## CoBr2, 2D form
r²SCAN+rVV10 results
remark: not the ground state; doubtful
largest atomic spin magnetic moment: 2.585 Bohr magnetons

## BN (P-6m2), at 1.5 GPa
DFT-LDA results
volume per atom: 8.2 Å³/atom
experiment: BN (F-43m) at ambient pressure: volume 5.91 Å³/atom (diffraction)

## Cd2AuAg (Fm-3m)
GGA-PBE results
DOS within ~0.2 eV of E_F: 0.238 states/eV per atom
mean Fermi velocity ⟨v_F⟩: 14.83 10⁵ m/s

## ordered K0.5Li0.5Se (P6_3/mmc)
GGA-PBEsol results
mass per unit volume: 3.144 g/cm³
mean nearest-neighbour distance: 2.709 Å
unit-cell parameter a: 4.494 Å
unit-cell parameter c: 12.32 Å
mean first-shell distance at the Se site: 2.387 Å

## AgGaSi (F-43m)
GGA-PBE results
ΔH_f: 0.17 eV/atom

## ZrS2, sheet, on the lattice of TaS2
GGA-PBE results
remark: doubtful
work function: 5.71 eV

## NiBN2 (P-6m2)
r²SCAN+rVV10 results
remark: doubtful
mean Fermi velocity ⟨v_F⟩: 3.729 10⁵ m/s

## As8Se9 (R-3m)
GGA-PBE results
remark: doubtful: it includes the strain energy of another functional's geometry
ΔH_f: -0.10 eV/atom

## TiNbCu3 (I4mm)
PET-OMat-S (machine-learned potential) results
volume per atom: 14.2 Å³/atom

## Lu2NiSi3 (P-6m2)
r²SCAN results
remark: doubtful: it includes the strain energy of another functional's geometry
ΔH_f: -0.66 eV/atom

## layered alpha-LiAlO2, (0001)-plane biaxial strain: +2.4%
SevenNet-l3i5 (machine-learned potential) results
volume per atom: 8.6 Å³/atom
experiment: unstrained LiAlO2 (P41212): volume 10.43 Å³/atom (345 K, diffraction)

## GaAlO3 (R3c)
DFT-LDA results
volume per atom: 8.9 Å³/atom